anisotropic Eliashberg theory in PBEsol run on Ti₂B₂N (R3̄m) finished: superconducting temperature by anisotropic Eliashberg theory = 6.9 K
r²SCAN+rVV10 run on Ba₂LaN₂Cl (P3̄m1) finished: net moment = 0.00 μB per atom
r²SCAN+rVV10 run on TlPd2S3 (R-3m) finished: density = 6.68 g/cm³, energy above competing phases = 6 meV/atom, cohesive energy = 3.86 eV/atom
r²SCAN, of the electrons alone, at long wavelengths run on matteuccite (NaHSO₄·H₂O) finished: refractive index = 1.463, birefringence = 0.048 [lab value: refractive index = 1.46 (at 589 nm, middle principal value, 298 K)]
r²SCAN+rVV10 run on Tl₉Te₇ (C2/m) finished: energy of formation = -0.28 eV per atom
HSE06 run on Mg2WRe2O12 (P21/c) finished: computed band gap = 4.69 eV
HSE06 run on delafossite AgScO₂ finished: computed band gap = 3.51 eV [lab value: optical gap = 3.8 eV (powder, diffuse reflectance)]
r²SCAN+D4 run on Ta₂O₃Cl₄ (C2/m) finished: net moment = 0.00 μB per atom